Calculated properties

Ti3Ru4Ni2Al3 (space group P-3m1, #164), ordering with P-3m1 symmetry, 67% of pairs unlike by r2SCAN -> unit-cell parameter a 4.236 Å, lattice parameter c 10.37 Å, mass per unit volume 7.692 g/cm^3, average nearest-neighbour interatomic distance 2.572 Å
C14H4S12 (space group P21, #4) by HSE06+D3 -> unit-cell parameter a 6.487 Å, b-axis lattice constant 18.22 Å, lattice parameter c 9.024 Å, mass per unit volume 1.839 g/cm^3, average nearest-neighbour interatomic distance 1.432 Å, interaxial angle β in the conventional cell 109.5 °
Mn6IrCo (space group P4/mmm, #123) by r2SCAN -> unit-cell parameter a 4.994 Å, lattice parameter c 3.502 Å, mass per unit volume 11.04 g/cm^3, average nearest-neighbour interatomic distance 2.413 Å
MgZnO2 (space group I-42d) by PBEsol -> unit-cell parameter a 4.542 Å, lattice parameter c 9.192 Å, mass per unit volume 4.262 g/cm^3, average nearest-neighbour interatomic distance 1.971 Å, shortest O–neighbor distance in the first coordination shell 1.968 Å, maximum distance from O to its first-shell neighbors 1.981 Å
C12H16Cl2CuN4O8 (space group P-1, #2) by r2SCAN+D3(BJ) -> unit-cell parameter a 7.574 Å, b-axis lattice constant 7.779 Å, lattice parameter c 7.806 Å, mass per unit volume 1.950 g/cm^3, average nearest-neighbour interatomic distance 1.204 Å
GeBi2Te4 (space group R-3m, #166) by r2SCAN+rVV10 -> unit-cell parameter a 4.331 Å, lattice parameter c 42.06 Å, mass per unit volume 7.299 g/cm^3, average nearest-neighbour interatomic distance 3.025 Å, shortest Bi–neighbor distance in the first coordination shell 3.048 Å, maximum distance from Bi to its first-shell neighbors 3.260 Å; vs experiment: a = 4.328, c = 41.358 Å (powder XRD), density 7.54 g/cm³ (hexagonal, experimental density)
Rh4Ni2In2BC (space group I4/mmm, #139) by r2SCAN -> unit-cell parameter a 5.795 Å, lattice parameter c 7.754 Å, mass per unit volume 9.967 g/cm^3, average nearest-neighbour interatomic distance 2.144 Å
Sc2VAsO8 (space group Amm2), +2.25% biaxial strain in the (001) plane by HSE06 -> unit-cell parameter a 6.795 Å, b-axis lattice constant 5.734 Å, lattice parameter c 8.220 Å, mass per unit volume 3.564 g/cm^3, average nearest-neighbour interatomic distance 1.749 Å, shortest O–neighbor distance in the first coordination shell 1.649 Å
Rh5Cu2 (space group Immm, #71), +1.2% uniaxial strain parallel to [001] by r2SCAN -> unit-cell parameter a 2.683 Å, b-axis lattice constant 3.699 Å, lattice parameter c 18.68 Å, mass per unit volume 11.49 g/cm^3, average nearest-neighbour interatomic distance 2.643 Å, shortest Rh–neighbor distance in the first coordination shell 2.640 Å
Nb2Mo5 (space group I4/mmm, #139) by r2SCAN -> unit-cell parameter a 3.186 Å, lattice parameter c 22.40 Å, mass per unit volume 9.721 g/cm^3, average nearest-neighbour interatomic distance 2.744 Å, shortest Nb–neighbor distance in the first coordination shell 2.775 Å, maximum distance from Nb to its first-shell neighbors 2.797 Å
MnNF (space group Pmn21), at 2 GPa by r2SCAN -> unit-cell parameter a 2.860 Å, b-axis lattice constant 4.761 Å, lattice parameter c 4.337 Å, mass per unit volume 4.944 g/cm^3, average nearest-neighbour interatomic distance 1.889 Å, shortest N–neighbor distance in the first coordination shell 1.820 Å
C2H6Zn (space group P21/c, #14) by r2SCAN+D3(BJ) -> unit-cell parameter a 3.842 Å, b-axis lattice constant 6.666 Å, lattice parameter c 7.431 Å, mass per unit volume 1.901 g/cm^3, average nearest-neighbour interatomic distance 1.185 Å, interaxial angle β in the conventional cell 118.8 °; vs experiment: a = 7.457 Å (single crystal, 150 K, single-crystal X-ray diffraction, on the paper's own axes)
PtCo2CuRuAl5 (space group Cm, #8), +3% uniaxial strain parallel to [010] by r2SCAN -> unit-cell parameter a 11.91 Å, b-axis lattice constant 4.128 Å, lattice parameter c 6.817 Å, mass per unit volume 7.244 g/cm^3, average nearest-neighbour interatomic distance 2.441 Å, shortest Al–neighbor distance in the first coordination shell 2.335 Å
Ru3ZnSi2 (space group P4/mmm, #123), at 12 GPa by r2SCAN -> unit-cell parameter a 2.878 Å, lattice parameter c 8.821 Å, mass per unit volume 9.654 g/cm^3, average nearest-neighbour interatomic distance 2.466 Å, shortest Zn–neighbor distance in the first coordination shell 2.596 Å, maximum distance from Zn to its first-shell neighbors 2.922 Å
CuAlSSe (space group I212121, #24), biaxially strained by +3% in the (010) plane by HSE06 -> unit-cell parameter a 5.265 Å, b-axis lattice constant 5.663 Å, lattice parameter c 11.08 Å, mass per unit volume 4.053 g/cm^3, average nearest-neighbour interatomic distance 2.335 Å, shortest Cu–neighbor distance in the first coordination shell 2.358 Å
ordered Cd0.4Zn0.6Se0.6Te0.4 (space group R3m, #160), at 1 GPa by r2SCAN -> unit-cell parameter a 4.225 Å, lattice parameter c 52.34 Å, mass per unit volume 5.622 g/cm^3, average nearest-neighbour interatomic distance 2.554 Å
ordered Zr0.5Ti0.5FeIrGa (space group P-4m2, #115), ordering with P-4m2 symmetry, 100% of pairs unlike by r2SCAN -> unit-cell parameter a 4.288 Å, lattice parameter c 6.098 Å, mass per unit volume 11.47 g/cm^3, average nearest-neighbour interatomic distance 2.611 Å
V6RuCo (space group Pm-3) by r2SCAN -> unit-cell parameter a 4.690 Å, mass per unit volume 7.493 g/cm^3, average nearest-neighbour interatomic distance 2.394 Å, shortest Co–neighbor distance in the first coordination shell 2.616 Å, maximum distance from Co to its first-shell neighbors 2.616 Å
KNaBeGeCl6 (space group R3, #146) by r2SCAN -> unit-cell parameter a 6.754 Å, lattice parameter c 21.27 Å, mass per unit volume 2.113 g/cm^3, average nearest-neighbour interatomic distance 2.305 Å
Nb2Ti3V4 (space group P-3m1, #164), biaxially strained by -1% in the (0001) plane by r2SCAN -> unit-cell parameter a 4.622 Å, lattice parameter c 7.534 Å, mass per unit volume 6.353 g/cm^3, average nearest-neighbour interatomic distance 2.402 Å, shortest V–neighbor distance in the first coordination shell 2.216 Å, maximum distance from V to its first-shell neighbors 2.811 Å
Ca2TaPt4Si3 (space group P-4m2, #115) by r2SCAN -> unit-cell parameter a 4.135 Å, lattice parameter c 10.53 Å, mass per unit volume 10.38 g/cm^3, average nearest-neighbour interatomic distance 2.589 Å
C10H8Cl2AgI2N2 (space group P-1, #2), biaxially strained by -2.4% in the (001) plane by r2SCAN+D3(BJ) -> unit-cell parameter a 3.937 Å, b-axis lattice constant 8.222 Å, lattice parameter c 10.37 Å, mass per unit volume 2.956 g/cm^3, average nearest-neighbour interatomic distance 1.365 Å, shortest Cl–neighbor distance in the first coordination shell 2.487 Å
CsSe3 (space group P-1, #2) by r2SCAN -> unit-cell parameter a 4.850 Å, b-axis lattice constant 9.987 Å, lattice parameter c 12.13 Å, mass per unit volume 4.210 g/cm^3, average nearest-neighbour interatomic distance 2.683 Å, shortest Se–neighbor distance in the first coordination shell 2.326 Å
GaAlSe3 (space group Cmc21, #36), biaxially strained by -1.2% in the (010) plane by r2SCAN+D3(BJ) -> unit-cell parameter a 3.734 Å, b-axis lattice constant 19.61 Å, lattice parameter c 6.104 Å, mass per unit volume 4.959 g/cm^3, average nearest-neighbour interatomic distance 2.397 Å, shortest Al–neighbor distance in the first coordination shell 2.488 Å